DFT results

Task: estimate the DD-r²SCANH result for orthorhombic Rb2TlPO4 (space group #44).
Answer: calculated minimum direct band gap 6.815 eV

Task: estimate the vdW-DF result for tetragonal intermetallic TaRuCu2 (space group #139).
Answer: D(E) averaged from about 0.2 eV below to about 0.2 eV above EF 0.416 states/eV per atom and mean magnitude of the group velocity on the Fermi surface 4.327 10⁵ m/s

Task: estimate the PET-OMat-S (machine-learned potential) result for LiYAuTl (space group F-43m).
Answer: average volume per atom 21 Å³/atom

Q: What does DFT-PBEsol give for SrBa3S4 (space group P4/mmm)?
A: The elastic Debye temperature θD is 268.3 K.

Q: What does r²SCAN+SOC give for Ag10PtAu (space group Fmmm) (+3% biaxial strain in the (100) plane, other dimensions held)?
A: The calculated band gap is 0.0 eV.

Q: What does DFT (LDA) give for monoclinic Mg3Zn3S2Te3Se (space group #8) (+1% [010] uniaxial strain)?
A: The calculated band gap is 1.5 eV.

Task: estimate the DFT (LDA) result for trigonal Sn3S2Se4 (space group #164).
Answer: frequency of the lowest Γ-point optical mode (negative values denote imaginary frequencies) 20.50 cm⁻¹

Task: estimate the DFT-PBEsol result for hexagonal intermetallic Ni2Ir (space group #187).
Answer: bulk modulus 268 GPa

Task: estimate the DFT (LDA) result for hexagonal YTlSSe (space group #187).
Answer: average volume per atom 25 Å³/atom

Task: estimate the PBEsol+DMFT result for cubic Sm2Rh6BC (space group #225).
Answer: largest long-lived d-shell local moment in the paramagnetic state 0.087 μ_B, largest instantaneous d-shell moment m_inst 1.233 μ_B and mass enhancement m*/m 1.167

Task: estimate the DFT-HSE06 result for Pt3Ge2 (space group Cmcm).
Answer: average volume per atom 16 Å³/atom
In the lab, Pt3Ge2 (Pnma) shows a volume of 15.83 Å³/atom (diffraction).

Q: What does DFT-HSE06 give for monoclinic ordered Pb2CdS1.5Se1.5 (space group #12) (+2.25% [010] uniaxial strain)?
A: The a-axis lattice constant is 7.247 Å, the lattice parameter b is 12.79 Å, the c-axis lattice parameter is 7.251 Å, the density is 7.354 g/cc, the mean distance to the closest neighbouring atom is 2.845 Å and the min. Pb–1NN distance is 2.915 Å.

Q: What does r²SCAN+rVV10 give for monoclinic Ba2Ag5AsSe5S (space group #8)?
A: The heat of formation is -0.8 eV atom⁻¹.

Task: estimate the rSCAN result for rhombohedral indium bismuth telluride InBiTe2 (space group #160).
Answer: harmonic mean of the directional hole effective masses 0.298 mₑ

Task: estimate the DFT-PBEsol result for monoclinic ordered Ga0.75Al0.25P (space group #8) (remark: without LO-TO splitting).
Answer: highest-frequency Γ mode without LO–TO splitting 458 cm⁻¹

Q: What does DFT-HSE06 give for tetragonal intermetallic Ti3ReNi2 (space group #123)?
A: The bulk modulus is 195 GPa.

Task: estimate the DFT-PBEsol result for rhombohedral KAlC2O6 (space group #148).
Answer: calculated minimum direct band gap 5.039 eV

Task: estimate the DFT (LDA) result for cubic intermetallic Ti3In (space group #221).
Answer: D(E) averaged from about 0.2 eV below to about 0.2 eV above EF 1.093 states/eV per atom

Task: estimate the DFT-r2SCAN result for trigonal potassium iridium telluride KIrTe2 (space group #164).
Answer: heat of formation -0.7 eV atom⁻¹

Q: What does DFT-PBEsol give for tetragonal intermetallic FeNi3 (space group #139)?
A: The total magnetic moment per atom is 1.1 Bohr magnetons per atom.
Experiment gives Fe0.25Ni0.75 (Pm-3m) a saturation moment per atom of 1.22 μB (single crystal, 300 K, atomically ordered, volume magnetization).

Task: estimate the DFT-PBEsol result for tetragonal intermetallic Pd2AuIn (space group #123).
Answer: bulk modulus 168 GPa

Task: estimate the GAM result for monoclinic NaNO2 (space group #5).
Answer: calculated minimum direct band gap 2.535 eV
As measured, NaNO2 (Imm2) has an optical gap of 3.22 eV (77 K, optical absorption onset).

Q: What does rMS-RPBEl give for orthorhombic SrCO3 (space group #44)?
A: The heat of formation is -2.1 eV atom⁻¹.
Measurements on SrCO3 (strontianite, Pnma) find a formation enthalpy of -1218 kJ/mol, or -2.525 eV/atom (298 K).

Q: What does DFT-PBEsol give for YAgGe2S4 (space group P2/m)?
A: The Hill shear modulus is 34.65 GPa, the Young's modulus (Voigt–Reuss–Hill average) is 90.26 GPa, the Poisson's ratio νH in the Hill approximation is 0.302, the aggregate compressional wave velocity VP is 4.994 km s⁻¹ and the transverse wave speed cT in a polycrystalline solid is 2.657 km s⁻¹.

Q: What does DFT-r2SCAN give for tetragonal potassium tantalum nitride KTaN2 (space group #122)?
A: The harmonic mean of the directional hole effective masses is 0.969 mₑ.

Q: What does N12 give for rock-salt PbSe (space group Fm-3m)?
A: The average volume per atom is 29 Å³/atom.
In experiments on it, the volume is 28.71 Å³/atom (diffraction).

Task: estimate the r²SCAN+rVV10 result for rhombohedral BTeF (space group #160).
Answer: harmonic mean of the directional hole effective masses 0.255 mₑ

Q: What does rev-vdW-DF2 give for tetragonal platinum cobalt nickel silicide PtCoNi2Si2 (space group #99)?
A: The average volume per atom is 12 Å³/atom.

Task: estimate the DFT-PBEsol result for trigonal ordered Mg0.5Hg0.5Se0.75Te0.25 (space group #156).
Answer: heat of formation -0.6 eV atom⁻¹

Task: estimate the DFT (LDA) result for monoclinic ordered SiTe1.5S0.5 (space group #5).
Answer: heat of formation -0.1 eV atom⁻¹

Task: estimate the DFT-r2SCAN result for orthorhombic ordered Sc0.25In0.5Al0.25N (space group #38).
Answer: maximum distance from Al to its first-shell neighbors 1.986 Å

Task: estimate the MS2 result for orthorhombic intermetallic WNi2 (space group #63).
Answer: calculated band gap 0.0 eV